Computed values

Bi2AsS [R-3m]
functional: r²SCAN
DOS within ~0.2 eV of EF: 0.494 states/eV per atom
average Fermi velocity: 8.503 10⁵ m/s

TiNbZrS3Se3 [R3]
functional: r2SCAN+D3(BJ)
DOS within ~0.2 eV of EF: 0.475 states/eV per atom

TaNb2Cr4Mo [Pmmm]
functional: WC
DOS within ~0.2 eV of EF: 0.671 states/eV per atom

intermetallic Au4Ni2Li3 [C2/m]
functional: r²SCAN
DOS within ~0.2 eV of EF: 0.434 states/eV per atom

intermetallic Ag3CuRu2 [Amm2], +1.5% (001) biaxial strain
functional: GGA-PBEsol
DOS within ~0.2 eV of EF: 1.165 states/eV per atom
largest on-site spin moment: 0.000 Bohr magnetons
energy relative to the unstrained structure: 5.470 meV per atom
direction-averaged in-plane stress σip (positive for tension): 4.023 GPa

intermetallic Nb5Ru [P4/mmm], +2% (001) biaxial strain
functional: r²SCAN
DOS within ~0.2 eV of EF: 0.754 states/eV per atom
energy relative to the unstrained structure: 13.91 meV per atom
direction-averaged in-plane stress σip (positive for tension): 6.566 GPa

Hf5Sc2N3 (hafnium scandium nitride) [R-3m]
functional: GGA-PBEsol
DOS within ~0.2 eV of EF: 0.794 states/eV per atom

Mo2W3Ni [Amm2], at 8 GPa
functional: HSE
DOS within ~0.2 eV of EF: 0.689 states/eV per atom

Ga2AlN2P [P3m1]
functional: r2SCAN+rVV10
DOS within ~0.2 eV of EF: 0.060 states/eV per atom

Sc3Sb2Te [P-3m1]
functional: TPSS
DOS within ~0.2 eV of EF: 0.376 states/eV per atom

Ca2AuCu4As3 (calcium gold copper arsenide) [P-4m2], +2.4% (001) biaxial strain
functional: r²SCAN
DOS within ~0.2 eV of EF: 0.301 states/eV per atom
direction-averaged in-plane stress σip (positive for tension): 1.958 GPa

Fe3Co4Ge2 (iron cobalt germanide) [P-3m1]
functional: HISS
DOS within ~0.2 eV of EF: 0.208 states/eV per atom
spin polarization near EF: -10.42 %
largest on-site spin moment: 3.309 Bohr magnetons

Y4SeS3 [Cmmm]
functional: r²SCAN
DOS within ~0.2 eV of EF: 0.375 states/eV per atom

intermetallic Co3CuAl4 [P4/mmm], under uniaxial strain of +2.4% in the [100] direction, other dimensions fixed
functional: r²SCAN
DOS within ~0.2 eV of EF: 0.404 states/eV per atom
stress along the uniaxial loading direction (positive for tension): 6.644 GPa

Nb4CrCN4 [I4mm]
functional: GGA-PBEsol
remark: doubtful
DOS within ~0.2 eV of EF: 0.438 states/eV per atom
largest on-site spin moment: 2.335 Bohr magnetons

HfRh5 [Cmmm]
functional: HSE
DOS within ~0.2 eV of EF: 0.703 states/eV per atom

Rh2CoPtAl4 [R-3m], +2% biaxial strain in the (0001) plane
functional: GGA-PBEsol
DOS within ~0.2 eV of EF: 0.488 states/eV per atom
spin polarization near EF: 20.32 %
largest on-site spin moment: 0.671 Bohr magnetons
energy relative to the unstrained structure: 12.11 meV per atom
direction-averaged in-plane stress σip (positive for tension): 7.395 GPa

intermetallic ScPtCuZn [F-43m]
functional: GGA-PBEsol
DOS within ~0.2 eV of EF: 0.502 states/eV per atom
average Fermi velocity: 6.322 10⁵ m/s

L10 FePt
functional: HSE
DOS within ~0.2 eV of EF: 0.355 states/eV per atom
spin polarization near EF: -43.03 %
largest on-site spin moment: 3.372 Bohr magnetons
experiment: ordered moment 2.8 μB (for Fe, by neutron diffraction, on a bulk sample)

Ca3Au2AgTl3 [P-62m], -1.5% biaxial strain in the (0001) plane
functional: TM
remark: doubtful
DOS within ~0.2 eV of EF: 0.564 states/eV per atom

FeCo3Pt [P21/m], +1.5% biaxial strain in the (001) plane
functional: GGA-PBEsol
DOS within ~0.2 eV of EF: 0.945 states/eV per atom
spin polarization near EF: -58.33 %
largest on-site spin moment: 2.704 Bohr magnetons
energy relative to the unstrained structure: 4.871 meV per atom
direction-averaged in-plane stress σip (positive for tension): 4.331 GPa

Fe3Ni7 [C2/m]
functional: HSE
DOS within ~0.2 eV of EF: 0.190 states/eV per atom
spin polarization near EF: 6.79 %
largest on-site spin moment: 3.483 Bohr magnetons

intermetallic HfFeRhAl [F-43m]
functional: DFT-LDA
DOS within ~0.2 eV of EF: 0.096 states/eV per atom

Ni3Si [Fm-3m], on the lattice of Mn3Si
functional: AM05+SOC
DOS within ~0.2 eV of EF: 0.689 states/eV per atom
largest on-site spin moment: 0.001 Bohr magnetons

YSc2S3 (yttrium scandium sulfide) [P-3m1]
functional: GGA-PBEsol
DOS within ~0.2 eV of EF: 0.476 states/eV per atom

CaTcF6 [Fm-3m]
functional: GAM
remark: doubtful: the average over energy may be far from the value at the Fermi level itself, and can even change the other way
DOS within ~0.2 eV of EF: 1.948 states/eV per atom

Al2GaN2As [I4mm]
functional: DFT-LDA
DOS within ~0.2 eV of EF: 0.190 states/eV per atom

BaMnSb (barium manganese antimonide) [P4/nmm]
functional: GGA-PBEsol
remark: not the ground state
DOS within ~0.2 eV of EF: 0.729 states/eV per atom
spin polarization near EF: -80.78 %
largest on-site spin moment: 3.635 Bohr magnetons
uniaxial magnetocrystalline anisotropy constant Ku (positive for easy axis): 0.583 MJ/m³
M_orb for the most magnetic atomic species: 0.043 Bohr magnetons

W4CuAgGa2 [Pm], +3% biaxial strain in the (001) plane, other dimensions held
functional: GGA-PBEsol
DOS within ~0.2 eV of EF: 0.496 states/eV per atom
energy relative to the unstrained structure: 35.73 meV per atom
direction-averaged in-plane stress σip (positive for tension): 11.12 GPa

La2CoPtC (lanthanum cobalt platinum carbide) [P4/mmm], in the unit cell of La2CoAuC
functional: r²SCAN
DOS within ~0.2 eV of EF: 0.500 states/eV per atom
G_VRH: 34.41 GPa
polycrystalline Young's modulus (Hill): 92.09 GPa
elastic stiffness constant C11: 158.1 GPa
elastic stiffness constant C12: 66.91 GPa
elastic stiffness constant C13: 34.15 GPa

AmO2 (americium oxide) [I41/amd]
functional: GGA-PBEsol
remark: doubtful
DOS within ~0.2 eV of EF: 0.794 states/eV per atom
spin polarization near EF: 100 %

In2Ga2BAs5 [R3m], -4.5% (0001) biaxial strain
functional: r²SCAN
DOS within ~0.2 eV of EF: 0.031 states/eV per atom
energy relative to the unstrained structure: 45.74 meV per atom
direction-averaged in-plane stress σip (positive for tension): -7.477 GPa